Computed values

formula; space group; case; functional; result; experiment
GaAl3PAs3; Amm2; (001) plane strained biaxially by -3%; PET-OMat-S (machine-learned potential); "Tr(κL)/3 at 300 K 38.57 W/mK; directionally averaged lattice thermal conductivity at 300 K without isotope scattering 39.12 W/mK"; -
zinc-blende InP; F-43m; +2.4% uniaxial strain along [110]; PET-MAD-S 1.6 (machine-learned potential); "Tr(κL)/3 at 300 K 68.67 W/mK; directionally averaged lattice thermal conductivity at 300 K without isotope scattering 69.27 W/mK"; unstrained InP (zincblende, F-43m): thermal conductivity = 70 W/(m K) (298 K)
PNO; I212121; -; PET-OMAD-S (machine-learned potential); "Tr(κL)/3 at 300 K 48.02 W/mK; directionally averaged lattice thermal conductivity at 300 K without isotope scattering 48.07 W/mK"; -
CdZnS2; P3m1; -; DFT-r2SCAN; "Tr(κL)/3 at 300 K 10.12 W/mK; lattice thermal conductivity perpendicular to the c axis at 300 K 10.21 W/mK; c-axis κ_lat at 300 K 9.937 W/mK; directionally averaged lattice thermal conductivity at 300 K without isotope scattering 10.65 W/mK"; -
3C-germanium carbide; -; -; DFT-PBEsol; "Tr(κL)/3 at 300 K 270.6 W/mK; directionally averaged lattice thermal conductivity at 300 K without isotope scattering 998.7 W/mK"; -
InGaAl2N4; R-3m; -3% uniaxial strain along [0001]; PET-OMAD-S+D3(BJ) (machine-learned potential); "Tr(κL)/3 at 300 K 15.23 W/mK; lattice thermal conductivity perpendicular to the c axis at 300 K 16.43 W/mK; c-axis κ_lat at 300 K 12.84 W/mK; directionally averaged lattice thermal conductivity at 300 K without isotope scattering 15.31 W/mK"; -
Al6P5As; P3m1; at p = 1 GPa; PET-OMAD-S+D3(BJ) (machine-learned potential); "Tr(κL)/3 at 300 K 38.98 W/mK; lattice thermal conductivity perpendicular to the c axis at 300 K 45.05 W/mK; c-axis κ_lat at 300 K 26.85 W/mK; directionally averaged lattice thermal conductivity at 300 K without isotope scattering 38.98 W/mK"; -
2H-silver aluminate; -; -; PET-OMat-S+D3(BJ) (machine-learned potential); "Tr(κL)/3 at 300 K 43.35 W/mK; lattice thermal conductivity perpendicular to the c axis at 300 K 47.05 W/mK; c-axis κ_lat at 300 K 35.96 W/mK; directionally averaged lattice thermal conductivity at 300 K without isotope scattering 44.00 W/mK"; -
antifluorite lithium telluride; -; -; PET-OMat-S (machine-learned potential); "Tr(κL)/3 at 300 K 6.949 W/mK; directionally averaged lattice thermal conductivity at 300 K without isotope scattering 7.430 W/mK"; -
Ca3AsBr3; Pm-3m; -; PET-MAD-S 1.6 (machine-learned potential); "Tr(κL)/3 at 300 K 2.726 W/mK; directionally averaged lattice thermal conductivity at 300 K without isotope scattering 2.751 W/mK"; -
MgZnO2; Pmmn; at p = 8 GPa; DFT-r2SCAN; "Tr(κL)/3 at 300 K 19.10 W/mK; directionally averaged lattice thermal conductivity at 300 K without isotope scattering 19.55 W/mK"; -
B1 sodium bromide; -; -; PET-MAD-S 1.6 (machine-learned potential); "Tr(κL)/3 at 300 K 3.087 W/mK; directionally averaged lattice thermal conductivity at 300 K without isotope scattering 3.103 W/mK"; thermal conductivity = 2.5 W/(m K) (273 K, sample pressed at 8000 atm)
defect chalcopyrite cadmium indium telluride; -; -; PET-MAD-S 1.6 (machine-learned potential); "Tr(κL)/3 at 300 K 2.911 W/mK; lattice thermal conductivity perpendicular to the c axis at 300 K 2.714 W/mK; c-axis κ_lat at 300 K 3.305 W/mK; directionally averaged lattice thermal conductivity at 300 K without isotope scattering 2.945 W/mK"; thermal conductivity = 1.2 W/(m K) (300 K)
Al4P3N; P-43m; -; DFT-r2SCAN; "Tr(κL)/3 at 300 K 56.53 W/mK; directionally averaged lattice thermal conductivity at 300 K without isotope scattering 56.53 W/mK"; -
Al4PSb3; Amm2; -; PET-OMAD-S (machine-learned potential); "Tr(κL)/3 at 300 K 21.12 W/mK; directionally averaged lattice thermal conductivity at 300 K without isotope scattering 21.46 W/mK"; -
B3As2Sb; Imm2; -; PET-OMat-S (machine-learned potential); "Tr(κL)/3 at 300 K 237.6 W/mK; directionally averaged lattice thermal conductivity at 300 K without isotope scattering 280.9 W/mK"; -
alpha-Sn; Fd-3m; +1.5% biaxial strain in the (001) plane; DFT-r2SCAN; "Tr(κL)/3 at 300 K 21.93 W/mK; lattice thermal conductivity perpendicular to the c axis at 300 K 22.76 W/mK; c-axis κ_lat at 300 K 20.27 W/mK; directionally averaged lattice thermal conductivity at 300 K without isotope scattering 23.17 W/mK"; "unstrained Sn (β (white tin), I41/amd): thermal conductivity = 0.64 W/(cm K), or 64 W/(m K), thermal conductivity = 52.7 W/(m K) (single crystal, along c, 273.2 K); unstrained Sn (β, I41/amd): thermal conductivity = 74 W/(m K) (single crystal, in the basal plane, 298 K)"
BaTe; Pm-3m; at 3 GPa; DFT-r2SCAN; "Tr(κL)/3 at 300 K 3.458 W/mK; directionally averaged lattice thermal conductivity at 300 K without isotope scattering 3.506 W/mK"; -
SnSSe; I41md; -; PET-MAD-S 1.6 (machine-learned potential); "Tr(κL)/3 at 300 K 4.228 W/mK; lattice thermal conductivity perpendicular to the c axis at 300 K 4.245 W/mK; c-axis κ_lat at 300 K 4.193 W/mK; directionally averaged lattice thermal conductivity at 300 K without isotope scattering 4.282 W/mK"; -
MgZn3O4; P-4m2; (001) plane strained biaxially by +1%; DFT-r2SCAN; "Tr(κL)/3 at 300 K 31.59 W/mK; lattice thermal conductivity perpendicular to the c axis at 300 K 34.77 W/mK; c-axis κ_lat at 300 K 25.23 W/mK; directionally averaged lattice thermal conductivity at 300 K without isotope scattering 34.10 W/mK"; -
GeSi2; P-3m1; -; PET-OMat-S (machine-learned potential); "Tr(κL)/3 at 300 K 65.04 W/mK; lattice thermal conductivity perpendicular to the c axis at 300 K 72.12 W/mK; c-axis κ_lat at 300 K 50.89 W/mK; directionally averaged lattice thermal conductivity at 300 K without isotope scattering 74.61 W/mK"; -
NaTlS2; R3m; -; PET-MAD-S 1.6 (machine-learned potential); "Tr(κL)/3 at 300 K 1.472 W/mK; lattice thermal conductivity perpendicular to the c axis at 300 K 1.618 W/mK; c-axis κ_lat at 300 K 1.181 W/mK; directionally averaged lattice thermal conductivity at 300 K without isotope scattering 1.473 W/mK"; -
half-Heusler TiPtGe; -; at p = 6 GPa; PET-OMat-S (machine-learned potential); "Tr(κL)/3 at 300 K 26.07 W/mK; directionally averaged lattice thermal conductivity at 300 K without isotope scattering 26.84 W/mK"; -
GeSiC2; P-4m2; -; PET-OMAD-S (machine-learned potential); "Tr(κL)/3 at 300 K 210.8 W/mK; lattice thermal conductivity perpendicular to the c axis at 300 K 224.2 W/mK; c-axis κ_lat at 300 K 184.1 W/mK; directionally averaged lattice thermal conductivity at 300 K without isotope scattering 342.5 W/mK"; -
Mg3ZnO4; Pmmm; at p = 12 GPa; DFT-r2SCAN; "Tr(κL)/3 at 300 K 33.83 W/mK; directionally averaged lattice thermal conductivity at 300 K without isotope scattering 35.81 W/mK"; -
Sc2InN3; Immm; (010) plane strained biaxially by -0.8%; PET-MAD-S 1.6 (machine-learned potential); "Tr(κL)/3 at 300 K 16.79 W/mK; directionally averaged lattice thermal conductivity at 300 K without isotope scattering 16.81 W/mK"; -
zinc blende beryllium selenide; F-43m; -; r2SCAN+D3(BJ); "Tr(κL)/3 at 300 K 111.6 W/mK; directionally averaged lattice thermal conductivity at 300 K without isotope scattering 280.9 W/mK"; -
Ga3AlSb4; P-43m; at p = 8 GPa; PET-OMAD-S (machine-learned potential); "Tr(κL)/3 at 300 K 12.33 W/mK; directionally averaged lattice thermal conductivity at 300 K without isotope scattering 12.46 W/mK"; -
Ga2AlAs3; P63mc; -; PET-OMat-S (machine-learned potential); "Tr(κL)/3 at 300 K 26.01 W/mK; lattice thermal conductivity perpendicular to the c axis at 300 K 28.81 W/mK; c-axis κ_lat at 300 K 20.40 W/mK; directionally averaged lattice thermal conductivity at 300 K without isotope scattering 26.38 W/mK"; -
GaAl4N5; Immm; uniaxial strain ε = +3% along [010]; PET-OMat-S (machine-learned potential); "Tr(κL)/3 at 300 K 16.82 W/mK; directionally averaged lattice thermal conductivity at 300 K without isotope scattering 16.89 W/mK"; -
Na5AuO2Te; P4/mmm; -; DFT-r2SCAN; "Tr(κL)/3 at 300 K 2.695 W/mK; lattice thermal conductivity perpendicular to the c axis at 300 K 2.678 W/mK; c-axis κ_lat at 300 K 2.728 W/mK; directionally averaged lattice thermal conductivity at 300 K without isotope scattering 2.704 W/mK"; -
tetragonal lanthanum vanadate; I41/amd; -; DFT-PBEsol; "Tr(κL)/3 at 300 K 7.679 W/mK; lattice thermal conductivity perpendicular to the c axis at 300 K 6.781 W/mK; c-axis κ_lat at 300 K 9.475 W/mK; directionally averaged lattice thermal conductivity at 300 K without isotope scattering 7.685 W/mK"; -